Q: What does PBEsol give for hcp Ni ((0001) biaxial strain, ε = +1.5%)?
A: The strain along the (0001) plane normal is -1.133 %.

Q: What does PBEsol give for Mo4WTa3N4 [#99] ((001) biaxial strain, ε = +1.5%)?
A: The strain along the (001) plane normal is -1.084 %.

Task: estimate the GFN1-xTB (tight binding) result for SiGe [#4].
Answer: bulk elastic modulus 60 GPa

Q: What does MS2 give for NbTaC2 [#5] (remark: doubtful: it includes the strain energy of another functional's geometry)?
A: The heat of formation is -0.6 eV/atom.

Task: estimate the PET-MAD-S 1.6 (machine-learned potential) result for AlCu2Ag2 [#160] (uniaxially strained by +2.4% along [0001]).
Answer: volume 15 Å³/atom

Measurements on MgGeN2 (Pna21) find a band gap of 4.28 eV (film, optical transmittance).
Task: estimate the HSE06 result for MgGeN2 [P3m1] (+0.8% uniaxial strain along [0001]).
Answer: calculated bandgap 1.2 eV

Q: What does EAM (force field) give for TaCu [#221]?
A: The single-crystal elastic constant C11 is 155.8 GPa, the single-crystal elastic constant C12 is 161.1 GPa and the single-crystal elastic constant C44 is 98.67 GPa.

Q: What does PBEsol give for Zn2CdMgO4 [#38] (uniaxially strained by -1.6% along [010])?
A: The volume is 13 Å³/atom.

Q: What does PBEsol give for ScBi2FeO6 [R3] (+2.4% uniaxial strain along [0001]) (remark: doubtful)?
A: The harmonic average of the effective mass of holes over crystal directions is 3.061 m_e.

Q: What does MACE-MPA-0 (machine-learned potential) give for CrFe2O4 [#74]?
A: The lowest zone-center optical phonon frequency (negative if imaginary) is 136.9 cm-1.

Q: What does MACE-MPA-0 (machine-learned potential) give for SrCaS2 [R-3m]?
A: The single-crystal elastic constant C44 is 41.38 GPa, the VRH Poisson's ratio is 0.230, the longitudinal acoustic velocity (polycrystalline average) is 5.712 km s⁻¹, the polycrystalline transverse sound velocity is 3.384 km s⁻¹ and the Debye characteristic temperature from elastic data is 378.8 K.

Task: estimate the r2SCAN+D3(BJ) result for SnPbSSe [#38] (external pressure of 6 GPa).
Answer: calculated minimum direct energy gap 0.827 eV

Task: estimate the MACE-MPA-0 (machine-learned potential) result for CuNaClI [#123].
Answer: volume 26 Å³/atom

As measured, unstrained SrIr2 (Laves, Fd-3m) has a band gap of 0 eV (a metal, no gap).
Q: What does PW91 give for SrIr2 [Fd-3m] (-1% biaxial strain in the (001) plane)?
A: The calculated bandgap is 0.0 eV.

Q: What does LAK give for MnLiPO4 [#112] (remark: doubtful: it includes the strain energy of another functional's geometry)?
A: The heat of formation is -2.5 eV/atom.

Task: estimate the PBE result for rutile GeO2 [P42/mnm] (+2% uniaxial strain along [001], other dimensions held).
Answer: harmonic average of the effective mass of holes over crystal directions 1.415 m_e, strain energy 5.567 meV/atom and uniaxial normal stress (compression negative) 8.776 GPa